First-principles data

With r2SCAN+rVV10, we obtain for YScI4 [P2/m] a DOS at the Fermi level (SOC included) of 0.52 per eV per atom. Calculations on YScFe₄ [No. 216] with r2SCAN yield a ħω_p (intraband, unscreened) of 3.47 eV, a position of the lowest plasmon resonance of 8.60 eV, a plasmonic figure of merit −ε′/ε″ at 633 nm of 0.17, a solar absorptivity of the opaque material of 42 %, a VLT (10 nm film) of 23 % and a mean interband ε″ (800–2500 nm) of 33. With r2SCAN, we obtain for Nb₂PtSi₂ [No. 12] a mean interband ε″ (800–2500 nm) of 41. Calculations on C₁₃H₁₁ClN₂O₂ [No. 2] with HSE06 yield a calculated energy band gap of 4.2 eV. Calculations on LiBa₂AlSi₂ [No. 72] with r2SCAN yield a first-neighbor distance r(Al–Si) of 2.62 angstrom, a first-neighbor distance r(Li–Si) of 2.78 angstrom and a first-neighbor distance r(Li–Ba) of 3.33 angstrom. Calculations on RuO(SO₄) [No. 15] with r2SCAN yield an electron effective mass for density of states calculations of 5.4 m₀, an effective conduction band density of states (300 K) of 3.1e+20 cm⁻³, a gap to the next-higher conduction band in the same spin channel of 0.00 eV, an effective hole mass of 0.64 m₀, a mdh* of 5.4 m₀ and a VB effective density of states at 300 K of 3.2e+20 cm⁻³. With r2SCAN+rVV10, we obtain for BaAg2SiSe2S2 [C2] an elastic stiffness constant C44 of 22.8 GPa, an elastic stiffness constant C55 of 13.2 GPa, an elastic stiffness constant C66 of 22.3 GPa, an elastic stiffness constant C15 of 1.5 GPa, an elastic stiffness constant C25 of -5.3 GPa and an elastic stiffness constant C35 of -1.7 GPa. With r2SCAN, we obtain for CmPt2 [Fd-3m] a real part of the dielectric function at 633 nm of 4.4 and an imaginary dielectric function ε2(633 nm) of 29. Calculations on Ag₁₅Nb₂V₃S₂₀ [No. 111] with r2SCAN+rVV10 yield a Pugh's ratio B/G of 2.71, a vl of 3.13 km/s, a transverse sound velocity of 1.56 km/s, an average sound speed v_avg of 1.75 km/s, a Debye temperature θD of 175 K and a minimum lattice thermal conductivity κ_min of 0.39 W/m-K. With r2SCAN, we obtain for CaAu6Ge2 [P4/mmm] a nearest-neighbour spacing d(Ge–Ge) of 2.45 angstrom, a first-neighbor distance r(Au–Ge) of 2.55 angstrom, a nearest-neighbour spacing d(Au–Au) of 2.91 angstrom and a first-neighbor distance r(Ca–Au) of 3.31 angstrom. Calculations on Na2C2 [I41/acd] with r2SCAN yield a shear modulus μ of 16.5 GPa, an E of 42.3 GPa, a Poisson coefficient of 0.28, a density of 1.64 g/cc, a modulus of hydrostatic compression of 31.8 GPa and an AU of 0.43. Experiment gives it a density of 1.575 g/cm³ (288 K). With r2SCAN+U, we obtain for Rb3Pb2MnF9 [P-3m1] a Mn magnetic moment of 4.24 Bohr magnetons. With r2SCAN+rVV10, we obtain for Cs3YU2Te6 [C2/m] a cell volume per atom of 41 Å³/atom. Calculations on CoAl₆ [No. 63] with r2SCAN yield a cell volume per atom of 15 Å³/atom. With r2SCAN, we obtain for Sc₃Pd [No. 71] a bare plasma frequency ωpl of 4.03 eV, a Fermi-surface rms average of vF of 3.44 ×10⁵ m/s, a ρλ of 11.2 ×10⁻¹⁶ Ω m², a ħω_p,min of 3.75 eV, a maximum Drude plasma frequency of 4.51 eV and a ρ0λ along the best axis of 10.1 ×10⁻¹⁶ Ω m². Calculations on Ba₃InRu₂O₉ [No. 164] with r2SCAN yield a number of electrons in occupied 5p states per Ba atom of 5.9, a centroid of the occupied Ba 5p PDOS (EF = 0) of -11.80 eV, a number of electrons in occupied 5s states per In atom of 0.5, a centroid of the occupied In 5s PDOS (EF = 0) of -7.45 eV, a number of electrons in occupied 5p states per In atom of 0.7 and a centroid of the occupied In 5p PDOS (EF = 0) of -5.32 eV. Calculations on Ag₃Au₄Zn₄ [No. 2] with r2SCAN yield a bulk resistivity times mean free path along the axis where the product is largest of 14.1 ×10⁻¹⁶ Ω m². Calculations on Co₂GeP [No. 14] with r2SCAN yield a number of electrons in occupied 3d states per Co atom of 8.0, a centroid of the occupied Co 3d PDOS (EF = 0) of -2.29 eV, a number of electrons in occupied 4s states per Ge atom of 1.5, a centroid of the occupied Ge 4s PDOS (EF = 0) of -9.19 eV, a number of electrons in occupied 4p states per Ge atom of 2.8 and a centroid of the occupied Ge 4p PDOS (EF = 0) of -4.26 eV. With r2SCAN, we obtain for Ca₂MgZn₂ [No. 65] a N_3d(EF) of Ca in states/(eV·Ca atom) of 0.72 and a N_3d(EF) of Zn in states/(eV·Zn atom) of 0.005. Calculations on PaOIBr [No. 160] with HSE06 yield a largest magnitude of the magnetisation integrated over one Pa-centred atomic sphere of 0.71 Bohr magnetons. With r2SCAN, we obtain for HfZr3C2Se2 [P3m1] a N_5d(EF) of Hf in states/(eV·Hf atom) of 0.25, a N_4d(EF) of Zr in states/(eV·Zr atom) of 0.32, a N_2p(EF) of C in states/(eV·C atom) of 0.028 and a N_4p(EF) of Se in states/(eV·Se atom) of 0.023. Calculations on YNi₄Ge₂ [No. 136] with r2SCAN yield an avg. Bader charge (Y) of 1.70 e, an avg. Bader charge (Ni) of -0.22 e and an avg. Bader charge (Ge) of -0.42 e. Calculations on C₁₂H₁₄Cl₄N₄O₂Pt [No. 2] with r2SCAN+rVV10 yield a cell volume per atom of 11 Å³/atom. Experimentally, C12H14Cl4N4O2Pt (P-1) has a volume of 11.25 Å³/atom (173 K, diffraction). Calculations on wittichenite-type Cu₃SbS₃ with HSE06 yield a calculated energy band gap of 2.0 eV. Experimentally, Cu3SbS3 (phase not stated) has a band gap of 1.83 eV (approximate value). With r2SCAN, we obtain for zircon-type LuPO4 [I41/amd] an energy separation ΔE to the next valence band of 0.00 eV. Calculations on Ca₂Ge₃O₈ [No. 12] with r2SCAN yield an elastic stiffness constant C44 of 81.1 GPa, an elastic stiffness constant C55 of 85.7 GPa, an elastic stiffness constant C66 of 31.8 GPa, an elastic stiffness constant C15 of 4.2 GPa, an elastic stiffness constant C25 of -0.6 GPa and an elastic stiffness constant C35 of -29.7 GPa. With r2SCAN+rVV10, we obtain for UOI₃ [No. 12] a cell volume per atom of 34 Å³/atom. Calculations on UAsS [P4/nmm] with r2SCAN yield a ⟨V_Bader⟩(U) of 19.7 Å^3, a ⟨V_Bader⟩(As) of 21.3 Å^3 and a ⟨V_Bader⟩(S) of 23.3 Å^3. With r2SCAN+U, we obtain for La₂CuPdO₆ [No. 14] a maximum sphere-projected spin moment of 0.66 Bohr magnetons and an energy by which the best altermagnetic configuration is favored over the best non-altermagnetic one of -11 meV per magnetic atom. Calculations on Co2NiInN [P4/mmm] with r2SCAN yield a main component Vzz of the EFG tensor at Co of 1.70 ×10²¹ V/m², a Co quadrupolar asymmetry parameter ηQ of 0.79, a magnitude of e²qQ/h at the Co site of 17.2 MHz, a maximum cobalt nuclear quadrupole resonance (NQR) frequency of 3.45 MHz, a main component Vzz of the EFG tensor at Ni of 3.75 ×10²¹ V/m² and a Ni quadrupolar asymmetry parameter ηQ of 0.00. Calculations on PtAu₅ [No. 12] with r2SCAN yield an Im ε_inter at ħω = 3 eV of 8.7 and an Im ε_inter at ħω = 5 eV of 5.4. With r2SCAN, we obtain for BaAg₁₀In₂ [No. 69] an absorption cross section per unit volume of a small sphere in water from 400 to 700 nm of 23 μm²/μm³ and an absorption cross section per unit volume of a small sphere in water from 700 to 1350 nm of 2.5 μm²/μm³.